HSE06@PBE predicts that ilmenite-type zinc metagermanate (at 4.5 GPa) has a computed band gap of 4.49 eV.
PW91 predicts that GaI3O9 (P63) (remark: doubtful: it includes the strain energy of another functional's geometry) has a formation energy of -0.55 eV/atom.
DFT-r2SCAN predicts that TiSiO4 (P2) (-0.5% biaxial strain in the (001) plane) (remark: doubtful) has an electron effective mass of 5.84 m_e.
DFT-PBEsol gives Au2Sb (P4/nmm) a density of 14.15 g/cm³, a mean distance to the nearest neighbour of 2.817 Å, a lattice constant a of 4.060 Å, a lattice constant c of 7.343 Å and a mean distance from the Au site to its first shell of neighbours of 2.949 Å.
DFT-PBEsol gives orthorhombic Mg6SeTe7Zn2 (#44) (-0.75% isotropic strain within the (001) plane) a volume of 24.9 Å³/atom.
DFT-HSE06 predicts that cubic O3PbRu (#221) (at 7.5 GPa) has a computed band gap of 0.00 eV.
DFT-PBEsol predicts that tetragonal Ag2BaGeS4 (#121) has a hole mass (harmonic mean over directions) of 0.495 m_e.
DFT-PBE predicts that tetragonal AlRuTaTi (#99) has a density of states within about 0.2 eV of the Fermi level of 1.137 states/eV per atom, a mean Fermi velocity of 2.434 10⁵ m/s, a Drude plasma energy (mean over directions) of 4.009 eV, a Drude plasma energy (in the basal plane) of 4.543 eV, a Drude plasma energy (along c) of 2.638 eV and a resistivity times mean free path, ρλ (mean over directions) of 9.286 10⁻¹⁶ Ω m².
PBE+D4 predicts that SrCd2Ag (P4/mmm) (on the lattice of SrIn2Ag) (remark: doubtful) has a density of states within about 0.2 eV of the Fermi level of 0.478 states/eV per atom.
DFT-PBE predicts that tetragonal In2Pt8Sb (#123) has a formation energy of -0.35 eV/atom.
DFT-PBEsol predicts that monoclinic Cs2Se3Si (#12) has a shortest distance from Cs to its first shell of neighbours of 3.531 Å and a longest distance from Cs to its first shell of neighbours of 4.031 Å.
When InP (F-43m) is measured, the highest zone-centre phonon is 304 cm⁻¹ (at room temperature, by Raman scattering, on a single crystal). DFT (LDA) gives zinc-blende InP (F-43m) (+1% biaxial strain in the (001) plane) (remark: without LO-TO splitting) a highest zone-center phonon of 305 cm-1.